Calculated properties

Crystal  Space group  System  Theory  Remark  Result  expt.
Pd2CdCu3  P4/mmm  -  PET-OMat-S (machine-learned potential)  -  volume per atom 14.4 Å3/atom  -
LiLa2CuO2S2  P-4m2  -  r²SCAN+D4  -  hole effective mass mh* harmonically averaged over directions 0.851 m_e  -
SnPtSe4  P2/m  -  LAK  doubtful: it includes the strain energy of another functional's geometry  ΔEf -0.12 eV/atom  -
L11 PtCu  R-3m  +1.5% biaxial strain in the (11-20) plane  HSE06  -  calculated energy band gap 0.00 eV  -
CuAlTe2  I-42d  -1.6% biaxial strain in the (001) plane  HSE06  -  calculated direct band gap 2.292 eV; elastic strain energy 3.189 meV/atom; mean in-plane stress (negative in compression) -1.167 GPa  unstrained CuAlTe2 (I-42d): band gap 2.06 eV
AgAu  P4/nmm  on the lattice of AgIn  PBEsol  -  intrinsic resistivity at 300 K 13.5 μΩ cm  -
TiMnIrSn  F-43m  -  r²SCAN+rVV10  -  ΔEf -0.43 eV/atom  -
SnPb2CGe2  I-4m2  -  r²SCAN  -  volume per atom 26.3 Å3/atom  -
MgPt2Co  C2/m  -  PBEsol  -  magnetic moment per atom 0.52 μ_B/atom  -
CsGaC2S6  R-3  -  TASK  -  hole effective mass mh* harmonically averaged over directions 1.511 m_e  -
YLuH4  P4/nmm  2 + 2 superlattice  PBEsol  -  Debye temperature from elastic constants 432.6 K  -
φ-AgIn2  I4/mcm  -4.5% biaxial strain in the (110) plane  vdW-DF-cx  doubtful  elastic strain energy 21.00 meV/atom  -
ScAlN2  P-4m2  +2% biaxial strain in the (110) plane  HSE06  -  calculated direct band gap 4.255 eV  -
Zr2TiIr2In3  Amm2  -  r²SCAN  -  lattice parameter a 3.190 Å; cell parameter along the b axis 12.99 Å; unit-cell parameter c 7.462 Å; crystal density 10.30 g cm⁻³; average nearest-neighbor distance ⟨dNN⟩ 2.784 Å  -
ε-TaN  P-62m  at 6 GPa  HSE06  -  calculated energy band gap 0.00 eV  TaN (ε, hexagonal, P-62m) at ambient pressure: band gap 0 eV (a metal, no gap)
cubic BaZrO3  Pm-3m  +3% shear strain between [110] and [001]  r²SCAN  without LO-TO splitting  highest optical phonon frequency at Γ 505 cm-1  unstrained BaZrO3 (cubic perovskite, Pm-3m): highest zone-centre phonon 516 cm⁻¹ (single crystal, infrared reflectivity with Kramers-Kronig analysis)
ZnC4H4O4  C2  -  MACE-MPA-0 (machine-learned potential)  -  ΔEf -0.93 eV/atom  -
LuGa3Al2  P-3m1  -  PBEsol  -  ΔEf -0.30 eV/atom  -
HfTaWMo  Pm  -  rev-vdW-DF2  -  mean density of states in a window of roughly ±0.2 eV centred on EF 0.983 states/eV per atom; average Fermi velocity 4.293 10⁵ m/s  -
PbSb2O6  C2/m  -  PBEsol  -  hole effective mass mh* harmonically averaged over directions 1.079 m_e; Hill shear modulus 41.57 GPa; polycrystalline Young's modulus (Hill) 107.8 GPa; Poisson's ratio νH in the Hill approximation 0.296; polycrystalline P-wave velocity 4.659 km/s  -
Hf2ZrPtS8  C2/m  -  MACE-MPA-0 (machine-learned potential)  -  volume per atom 22.5 Å3/atom  -
La2ZnO2  I4/mmm  -  r²SCAN  doubtful  phonon-induced electrical resistivity parallel to the basal plane at 300 K 52.33 μΩ cm; mean free path of electrons at 300 K 4.079 nm  -
BaZrAs2O8  C2/m  -  PBEsol  -  volume per atom 16.0 Å3/atom  -
Au4SrAs2  R-3m  -  PBEsol  -  wavenumber of the lowest-lying optical phonon at the Brillouin zone centre (negative if imaginary) -42.76 cm-1  -
La4NiPt3Bi4  P-43m  -  MACE-MPA-0 (machine-learned potential)  -  volume per atom 27.3 Å3/atom  -
Sr3W2O9  R-3m  -  SOGGA  doubtful  hole effective mass mh* harmonically averaged over directions 1.392 m_e  -
GaAl3N4  R-3m  -3% biaxial strain in the (0001) plane  HSE06  -  calculated energy band gap 4.71 eV  Al0.75Ga0.25N (alloy, wurtzite, P63mc): band gap 5.25 eV (film, 300 K, deep-UV photoluminescence)
B1 HfC  -  +1.5% uniaxial strain along [110], other dimensions held  PBEsol  -  wavenumber of the lowest-lying optical phonon at the Brillouin zone centre (negative if imaginary) 425.6 cm-1; dimensionless electron–phonon coupling λel-ph 0.190; mean free path of electrons at 300 K 21.43 nm  -
Sr2ScPO6  Fm-3m  -  r²SCAN  -  crystal density 5.202 g cm⁻³; average nearest-neighbor distance ⟨dNN⟩ 1.959 Å; lattice parameter a 7.625 Å; mean bond length between the P site and its 6 nearest neighbours 1.730 Å  -
2H-SiC  -  +1.5% shear strain between [1-100] and [11-20]  rev-vdW-DF2  -  calculated energy band gap 2.22 eV  unstrained SiC (2H, P63mc): band gap 3.3 eV
Mg3HgSe4  Cmmm  -  SevenNet-l3i5 (machine-learned potential)  -  bulk modulus 62 GPa  -
CsAlTe2  Ama2  -  r²SCAN  doubtful  hole effective mass mh* harmonically averaged over directions 1.491 m_e  -